First-principles data

Calculations on monoclinic CaAl2O4 (P2_1/m) with r²SCAN yield a cell volume per atom of 10.3 Å^3/atom. As measured, CaAl2O4 (P21/c) has a volume of 12.76 Å³/atom (diffraction).
Calculations on the tetragonal CuAl2(110)/orthorhombic BaGeO3(001) interface with r²SCAN+rVV10 with HSE06 band edges (remark: this method failed a lab check: a barrier's change between two metals on one substrate) yield a Schottky barrier Φn of 0.577 eV and a Schottky barrier Φp of 4.93 eV.
Calculations on a-Al2O3 with a W3Os metal gate with r²SCAN (remark: a learned potential made the glass) yield a work function of the separated electrode of 4.37 eV and an unrelaxed work of separation of 2.50 J/m².
Calculations on cubic MgS(100) covered by cubic ZrO2(110), coincidence cell 2 with r²SCAN+rVV10 with HSE06 band edges yield a valence band offset of ZrO2 with respect to MgS of -1.92 eV and a conduction band offset of ZrO2 with respect to MgS of -0.760 eV.
With r²SCAN+rVV10 with HSE06 band edges, we obtain for rhombohedral BaSnF6(10-10) covered by scheelite CaWO4(001) a valence band offset of CaWO4 with respect to BaSnF6 of 2.42 eV and a conduction band offset of CaWO4 with respect to BaSnF6 of 0.250 eV.
Calculations on cubic ScPdSb(100) covered by tetragonal Ba2ZrO4(001) with r²SCAN+rVV10 with HSE06 band edges yield a valence band offset of Ba2ZrO4 with respect to ScPdSb of -2.45 eV and a conduction band offset of Ba2ZrO4 with respect to ScPdSb of 1.76 eV.
With r²SCAN+rVV10, we obtain for a Bi2Te2S/MoTeS van der Waals heterostructure a binding energy Eb of 15.7 meV/Å^2, an interlayer distance d of 3.53 angstrom and an interfacial dipole step ΔV of -0.0939 eV.
Calculations on the Au(111)/LiNbO3(11−20) interface with r²SCAN+rVV10 (remark: this method failed a lab check: a work of adhesion's change between two substrates) yield a work of separation W_sep of 0.590 J/m², a work of adhesion (capped at twice the metal surface energy) of 0.594 J/m² and a contact angle of 121 degrees.